Simulation summary

Within MACE-MPA-0 (machine-learned potential), Ba2HfS4 (space group I4/mmm) is found to have a volume per atom of 28 A^3/atom.
Sr2PdSe (space group No. 166) (lattice parameters set to Ba2PdSe values) was studied in B1WC, where its theoretical smallest valence-to-conduction band gap at the same k-point equals 1.282 eV.
CoNi2Mn (space group No. 166) was studied in PBEsol, where its stiffness matrix element C12 equals 185.3 GPa, its stiffness matrix element C13 equals 127.5 GPa, its stiffness matrix element C33 equals 477.2 GPa, its stiffness matrix element C44 equals 116.3 GPa, its largest atomic spin magnetic moment equals 1.580 μ_B and its Poisson's ratio (Hill) equals 0.285.
SrGeSO6 (space group No. 149) was studied in r2SCAN, where its length of lattice vector a equals 4.753 Å, its cell length c equals 5.402 Å, its ρ equals 4.529 g/cm^3 and its mean nearest-neighbor separation equals 1.795 Å.
CuInSb (space group No. 129) was studied in MACE-MPA-0 (machine-learned potential), where its ΔEf equals 0.1 eV/atom.
Within r2SCAN, Cs3F2Br (space group No. 164) (remark: without LO-TO splitting) is found to have a highest-frequency Γ mode without LO–TO splitting of 199 cm⁻¹.
Within PBEsol, MnSn4 (space group No. 229) (remark: without LO-TO splitting) is found to have a highest-frequency Γ mode without LO–TO splitting of 231 cm⁻¹.
KMgPCl6 (space group No. 149) (+2.4% isotropic strain within the (10-10) plane) was studied in HSE06, where its theoretical energy band gap equals 4.1 eV.
palmierite-type Ba3Nb2O8 (space group R-3m) (-3% biaxial strain in the (10-10) plane) was studied in DSH, where its theoretical energy band gap equals 7.6 eV.
Within PBEsol, CsNdS2 (space group No. 194) (+3% (0001) biaxial strain, out-of-plane dimension fixed) is found to have a mean nearest-neighbor separation of 3.024 Å, a shortest bond length from S to its first coordination sphere of 2.853 Å and a maximum first-shell bond length around sulfur of 2.853 Å.
Ru3GeSi2 (space group No. 123) was studied in LAK, where its density of states N(E) averaged over approximately EF ± 0.2 eV equals 0.122 states/eV per atom.
BaAl2O4 (space group No. 40) (+2% isotropic strain within the (001) plane) was studied in SCAN+rVV10, where its volume per atom equals 15 A^3/atom. Measurements on unstrained BaAl2O4 (P6322) find a volume of 14.88 Å³/atom (diffraction).